Computed values

Compound & Symmetry & Case & Theory & Remark & V/N [Å3/atom] & measured \\
\hline
GeSe & P63/mmc & at 0.5 GPa & rMS-RPBEl & - & 22.6 & GeSe (Pnma) at ambient pressure: volume = 22.91 Å³/atom (diffraction) \\
rock-salt mercuric oxide & - & initial space group I4/mmm & MACE-MPA-0 (machine-learned potential) & - & 15.0 & HgO (Imm2): volume = 16.13 Å³/atom (diffraction) \\
γ-Si3N4 & Fd-3m & -1.6% uniaxial strain along [110] & r2SCAN & - & 8.2 & unstrained Si3N4 (P63/m): volume = 10.39 Å³/atom (200 K, diffraction) \\
orthorhombic TiCu$_2$ & Cmcm & under uniaxial strain of +0.75% in the [001] direction & PBEsol & - & 12.9 & - \\
orthorhombic InB$_3$N$_3$P & Imm2 & - & GFN1-xTB (tight binding) & doubtful: it relaxed to a cell whose proportions differ from the given one's by over 8% & 16.4 & - \\
tetragonal CoCu$_5$ & P4/mmm & - & EAM (force field) & - & 11.7 & - \\
La2AgSb2O & C2/m & - & SevenNet-0 (machine-learned potential) & - & 26.3 & - \\
K7CuO4 & Imm2 & - & PBEsol & - & 22.7 & - \\
rhombohedral C$_6$H$_{12}$N$_3$OP & R3m & pressurized to 4 GPa & r2SCAN+D3(BJ) & - & 6.7 & C6H12N3OP (R3m) at ambient pressure: volume = 7.89 Å³/atom (diffraction) \\
Ru3NiGa2 & P-3m1 & - & r2SCAN & - & 13.0 & - \\
PtTi7 & Fm-3m & - & rMS-RPBEl & - & 16.8 & - \\
monoclinic C$_{13}$H$_{10}$N$_4$Te$_5$ & C2 & - & PET-OMAD-S+D3(BJ) (machine-learned potential) & doubtful: it relaxed to a cell whose proportions differ from the given one's by over 8% & 13.6 & - \\